With GGA-PBEsol, we obtain for Sn$_3$SiC$_4$ in P$\bar{4}$3m, No. 215 (-0.75% biaxial strain in the (001) plane) (remark: without LO-TO splitting) a highest optical phonon frequency at Γ of 700 cm-1. With GGA-PBEsol, we obtain for TiWN in Pmn2$_1$, No. 31 a heat of formation of -1.0 eV/atom. With PBE+D3(BJ), we obtain for ZrSnSe4 in P2/m (+3% biaxial strain in the (100) plane, other dimensions held) an elastic strain energy of 15.74 meV atom⁻¹ and a mean in-plane stress (negative in compression) of 3.157 GPa. Calculations on GaIn$_4$P$_5$ in Imm2, No. 44 with LAK yield an electron band mass of 0.12 mₑ. Calculations on Mg$_2$PBr in R3m, No. 160 (-2% biaxial strain in the (11-20) plane) with GGA-PBE (remark: doubtful) yield a hole effective mass m$_h$* harmonically averaged over directions of 0.355 mₑ. Calculations on NbRuO$_4$ in Cmmm, No. 65 (-2.4% uniaxial strain along [010]) with GGA-PBEsol yield an a-axis lattice constant of 6.475 Å, a unit-cell parameter b of 6.438 Å, a lattice parameter c of 3.129 Å, a ρ$_{calc}$ of 6.569 g/cc, a mean nearest-neighbour distance of 1.982 Å and a minimum first-shell coordination distance d$_{min}$ of Ru of 1.969 Å. Calculations on Pd$_2$KO$_3$ in R$\bar{3}$m, No. 166 with GGA-PBEsol yield a heat of formation of -0.9 eV/atom. Calculations on Cr$_2$WMoSr$_4$O$_{12}$ in I4/mmm, No. 139 with rSCAN (remark: not the ground state; doubtful) yield a mean atomic volume of 12 A^3/atom. With GGA-PBEsol, we obtain for Ni$_3$Co$_3$Fe$_2$ in P4mm, No. 99 (-1.5% biaxial strain in the (001) plane) an ε$_⊥$ (normal to the (001) plane) of 1.823 %. With GGA-PBE, we obtain for antifluorite ReK$_2$Br$_6$ in Fm$\bar{3}$m, No. 225 (+2.4% biaxial strain in the (001) plane) (remark: not the ground state) a mean atomic volume of 34 A^3/atom. In experiments on unstrained ReK2Br6 (Fm-3m), the volume is 31.65 Å³/atom (diffraction). Calculations on RuTaCN in P3m1, No. 156 with PET-OMat-S (machine-learned potential) yield a single-crystal elastic constant C44 of 24.91 GPa, a Poisson's ratio from the Hill-averaged bulk and shear moduli of 0.407, an aggregate compressional wave velocity V$_P$ of 5.084 km s⁻¹, a polycrystalline shear wave velocity of 2.009 km s⁻¹ and a Debye temperature Θ$_D$ from the average sound velocity of 307.1 K. Calculations on Ga$_6$P$_4$SbAs in Pm, No. 6 (-2.4% biaxial strain in the (001) plane) with GGA-PBEsol yield an a-axis lattice constant of 6.677 Å, a unit-cell parameter b of 3.854 Å, a lattice parameter c of 9.778 Å, a ρ$_{calc}$ of 4.877 g/cc, a mean nearest-neighbour distance of 2.354 Å and a minimum first-shell coordination distance d$_{min}$ of Sb of 2.517 Å. With GGA-PBEsol, we obtain for Ga2NbSbO8 in Cm (on the lattice of Al2NbSbO8) (remark: doubtful) a hole effective mass m$_h$* harmonically averaged over directions of 6.074 mₑ. Calculations on spinel Ga$_2$MgO$_4$ (at 1.5 GPa) with HSE06@PBE yield a theoretical energy gap of 5.1 eV. With GGA-PBEsol, we obtain for AgKH$_2$O$_2$ in Pma2, No. 28 an electron band mass of 0.54 mₑ. With PBE+D4, we obtain for BiAuO$_2$ in P4mm, No. 99 (on the lattice of AgBiO2) an avg. Fermi velocity v$_F$ of 2.498 10⁵ m/s. Calculations on CoMnVSc in P4mm, No. 99 with GGA-PBE yield an avg. Fermi velocity v$_F$ of 2.359 10⁵ m/s. Calculations on GaIn$_2$SeS$_3$ in P3m1, No. 156 with r²SCAN+D3(BJ) yield a theoretical energy gap of 0.0 eV. Calculations on MgCd2ZnTe4 in Cm (-2% biaxial strain in the (001) plane) with PBE0@PBE yield a theoretical energy gap of 2.5 eV. Calculations on B1 VC with GGA-PBE yield a single-crystal elastic constant C44 of 196.6 GPa, a Poisson's ratio from the Hill-averaged bulk and shear moduli of 0.213, an aggregate compressional wave velocity V$_P$ of 10.15 km s⁻¹, a polycrystalline shear wave velocity of 6.129 km s⁻¹ and a Debye temperature Θ$_D$ from the average sound velocity of 971.4 K. In the lab, VC (Fm-3m) shows a Poisson's ratio of 0.22 (298 K). Calculations on high-temperature tetragonal NbPO$_5$ (started as P4/n) with rSCAN (remark: doubtful: it includes the strain energy of another functional's geometry) yield a heat of formation of -2.8 eV/atom. With r²SCAN, we obtain for HfZrSi2Se8 in C222 (remark: doubtful) a hole effective mass m$_h$* harmonically averaged over directions of 0.817 mₑ. Calculations on orthorhombic perovskite TiBaO$_3$ (-2% biaxial strain in the (001) plane) with GGA-PBE yield a mean atomic volume of 13 A^3/atom. Experimentally, unstrained TiBaO3 (Amm2) has a volume of 12.87 Å³/atom (diffraction). Calculations on Sn$_3$TeSe$_5$ in P3m1, No. 156 (on the lattice of Pt3TeSe5) with PBE+D3(BJ) yield a mean nearest-neighbour distance of 2.678 Å and a mean distance between the tin site and the 6 closest atoms of 2.687 Å. Calculations on TaLiO$_3$ in Cmcm, No. 63 with GGA-PBE yield an a-axis lattice constant of 6.676 Å, a unit-cell parameter b of 7.611 Å, a lattice parameter c of 5.670 Å, a ρ$_{calc}$ of 5.438 g/cc and a mean nearest-neighbour distance of 1.915 Å. Measurements on TaLiO3 (trigonal, R3c) find a density of 7.454 g/cm³ (298 K, X-ray density). Calculations on PtCoO2 in R-3m (-2.25% biaxial strain in the (0001) plane) with optB88-vdW yield an avg. Fermi velocity v$_F$ of 5.553 10⁵ m/s. Calculations on CrMoC$_2$ in P$\bar{3}$m1, No. 164 with LAK yield a mean atomic volume of 10 A^3/atom. With r²SCAN, we obtain for NiNa$_4$O$_3$ in Cc, No. 9 a magnetization M of 0.2 μ_B/atom. Calculations on Zn$_5$Pt$_5$Sr$_2$ in Amm2, No. 38 with GGA-PBEsol yield a ρ$_{calc}$ of 11.43 g/cc, a mean nearest-neighbour distance of 2.642 Å, an a-axis lattice constant of 8.687 Å, a unit-cell parameter b of 5.518 Å, a lattice parameter c of 8.960 Å and an average Zn-site bond length (first coordination sphere) of 2.775 Å. Calculations on 2H-GaSb with GGA-PBE yield a mean atomic volume of 30 A^3/atom. With LAK, we obtain for MgO in P42/mnm (+2% uniaxial strain along [001], other dimensions held) a theoretical energy gap of 4.1 eV. In experiments on unstrained MgO (phase not stated), the band gap is 7.8 eV (bulk value, approximate). Calculations on AlBiLa$_2$O$_6$ in P4/mmm, No. 123 with GGA-PBE yield a mean atomic volume of 14 A^3/atom.